compound, space group, system, method, remark, result, experiment
SnGeTe2, Pm, Tl on Ge's site, "the study of a defect (r2SCAN+rVV10, against HSE06's band edges)", -, "mid-gap defect formation energy in the most favourable chemical-potential limit -0.56 eV; E_form (lowest-energy defect site, midgap E_F, growth conditions favouring the defect) -0.56 eV", -
alacranite (As8S9), -, -, r2SCAN+rVV10, -, net magnetization 0.00 μB per atom, -
KMgBi, P4/nmm, -, "r2SCAN, harmonic", -, "min. optical phonon freq. at Γ (DFT-r2SCAN, neg. if imag.) 58 cm-1; highest Γ-point phonon frequency without LO-TO splitting (r2SCAN) 252 cm-1; lowest r2SCAN vibrational frequency among modes that double the unit cell (negative for an imaginary mode) 20 cm-1; frequency of the leading phonon instability in r²SCAN (negative, 0 if no mode is unstable) 0 cm-1; maximum phonon energy ħω_max (r²SCAN) 257 cm-1; average phonon frequency ⟨ω⟩ calculated with r2SCAN 121 cm-1", -
ordered MoTe0.5Se1.5, P3m1, (0001) slab, "HSE06, as a correction to r2SCAN+rVV10", edges about 0.4 eV deeper on a face of like energy, E_vac − E_VBM (HSE06) 4.75 eV; electron affinity χ calculated with HSE06 3.82 eV, -
FeB-type ZrGe, -, (210) slab, RPBE, -, hydrogen adsorption energy calculated with the RPBE functional 0.00 eV; chlorine adsorption energy calculated with the RPBE functional -1.40 eV; DFT-RPBE ΔΔE_ads(H − Cl) 1.40 eV, -
Mn2RhTe6, C2/m, -, r2SCAN+rVV10, -, formation energy from the elements -0.41 eV atom⁻¹, -
Zr2V2C3, C2/m, -, r2SCAN, -, shear elastic modulus 135 GPa; modulus of elasticity in tension 333 GPa, -
Fe2Co2Al, I4/mmm, (103) surface, r2SCAN, -, surface energy per unit area 2.59 J m⁻², -
LiPt3, Pm-3m, -, r2SCAN, -, formation energy from the elements -0.46 eV atom⁻¹, -
SrSnS3, Pnma, -, "the study of doping limits (r2SCAN, against HSE06's band edges)", -, n-type doping limit below the CBM -0.222 eV; E_F − E_V at the p-type doping limit 0.36 eV, -
Ge2ON2, Cmc21, -, r2SCAN, -, mean atomic volume 13.9 Å³ per atom, volume 13.68 Å³/atom (diffraction)
Cu2GeSe2S, Imm2, -, r2SCAN, -, formation energy of the most stable exchange antisite pair 1.00 eV, -
BaAu2Zn2, I4/mmm, (112) slab, r2SCAN+rVV10, -, surface energy per unit area 0.87 J m⁻², -
Sc3OsO, Cmcm, -, r2SCAN, -, mean atomic volume 16.0 Å³ per atom, -
Bi3TaO7, C2221, -, r2SCAN, -, net magnetization 0.00 μB per atom, -
Hf2Se, P63/mmc, "(0001) slab, slab: large", r2SCAN, -, r²SCAN ΔE_ads(S) -3.01 eV, -